formula & space group & lab value & method & volume by a learned potential, on a structure that it relaxed and DFT didn't [Å³ per atom] & formation energy by a learned potential, on a structure that it relaxed and DFT didn't [eV per atom] & energy above rivals by a learned potential, on a structure that it relaxed and DFT didn't [meV per atom] \\
\hline
Y2B3H & R-3m & - & a learned potential, on a structure that the potential relaxed and DFT didn't & 11.74 & -0.636 & 47 \\
tetragonal lithium borofluoride & I4₁/a, No. 88 & LiBF4 (P3121): volume 12.67 Å³/atom (200 K, diffraction), formation enthalpy -1843 kJ/mol, or -3.184 eV/atom (298.15 K, National Bureau of Standards critical evaluation of thermochemical measurements) & a learned potential, on a structure that the potential relaxed and DFT didn't & 10.59 & -3.181 & 38 \\
orthorhombic Al1 Be2 Nb2 & Fdd2, No. 43 & - & a learned potential, on a structure that the potential relaxed and DFT didn't & 13.32 & -0.287 & 16 \\
RbPdH & P4/nmm & - & a learned potential, on a structure that the potential relaxed and DFT didn't & 24.67 & -0.098 & 121 \\
tetragonal Hf1 O1 Si1 & P4/nmm, No. 129 & - & a learned potential, on a structure that the potential relaxed and DFT didn't & 14.60 & -1.974 & 270 \\
tetragonal F3 Li1 Sn1 & P4/nmm, No. 129 & - & a learned potential, on a structure that the potential relaxed and DFT didn't & 14.05 & -2.696 & 13 \\
tetragonal C1 O5 Pb3 & P4̄n2, No. 118 & C1 O5 Pb3 (Pnma): volume 16.12 Å³/atom (diffraction); C1 O5 Pb3 (Pnma): formation enthalpy -273 kcal/mol (298 K) & a learned potential, on a structure that the potential relaxed and DFT didn't & 20.34 & -1.232 & 105 \\
La4GeC4 & I-42d & - & a learned potential, on a structure that the potential relaxed and DFT didn't & 19.63 & -0.430 & 21 \\
orthorhombic C2 La1 Pt1 & Amm2, No. 38 & - & a learned potential, on a structure that the potential relaxed and DFT didn't & 15.24 & -0.310 & 251 \\
tetragonal As3 Cs1 Ni2 Ru2 & P4mm, No. 99 & - & a learned potential, on a structure that the potential relaxed and DFT didn't & 19.59 & -0.264 & 123 \\
hexagonal B1 Si1 Sr1 & P6̄m2, No. 187 & - & a learned potential, on a structure that the potential relaxed and DFT didn't & 17.63 & -0.288 & 198 \\
tetragonal Al1 F5 Sn1 & P4, No. 75 & - & a learned potential, on a structure that the potential relaxed and DFT didn't & 13.84 & -3.216 & 42 \\
SnF & P6/mmm & - & a learned potential, on a structure that the potential relaxed and DFT didn't & 22.10 & -1.585 & 190 \\
monoclinic Cu1 P5 Sn3 Zn1 & C2, No. 5 & - & a learned potential, on a structure that the potential relaxed and DFT didn't & 22.32 & -0.153 & 12 \\
Y2TcH4 & I4/mmm & - & a learned potential, on a structure that the potential relaxed and DFT didn't & 12.10 & -0.524 & 143 \\
TiCuSiP & P4/nmm & - & a learned potential, on a structure that the potential relaxed and DFT didn't & 13.56 & -0.570 & 60 \\
hexagonal Mg2 Pd3 Sr1 & P6/mmm, No. 191 & - & a learned potential, on a structure that the potential relaxed and DFT didn't & 19.48 & -0.626 & 79 \\
YNiBeN & P4/nmm & - & a learned potential, on a structure that the potential relaxed and DFT didn't & 12.19 & -1.073 & 125 \\
monoclinic Cu3 Pd1 Ta1 Te4 & Cm, No. 8 & - & a learned potential, on a structure that the potential relaxed and DFT didn't & 23.48 & -0.291 & 45 \\
cubic As7 Hf8 & Fm3̄m, No. 225 & - & a learned potential, on a structure that the potential relaxed and DFT didn't & 20.10 & -0.967 & 178 \\
tetragonal Ba2 F5 Pb1 Te2 & P4mm, No. 99 & - & a learned potential, on a structure that the potential relaxed and DFT didn't & 21.87 & -2.669 & 237 \\
cubic Al2 Ru1 Tc1 & Fm3̄m, No. 225 & - & a learned potential, on a structure that the potential relaxed and DFT didn't & 13.56 & -0.411 & 185 \\
monoclinic Be4 K3 O18 P5 & C2, No. 5 & - & a learned potential, on a structure that the potential relaxed and DFT didn't & 13.25 & -2.769 & 26 \\
triclinic strontium pyrosulfate & P1, No. 1 & - & a learned potential, on a structure that the potential relaxed and DFT didn't & 14.80 & -2.028 & 25 \\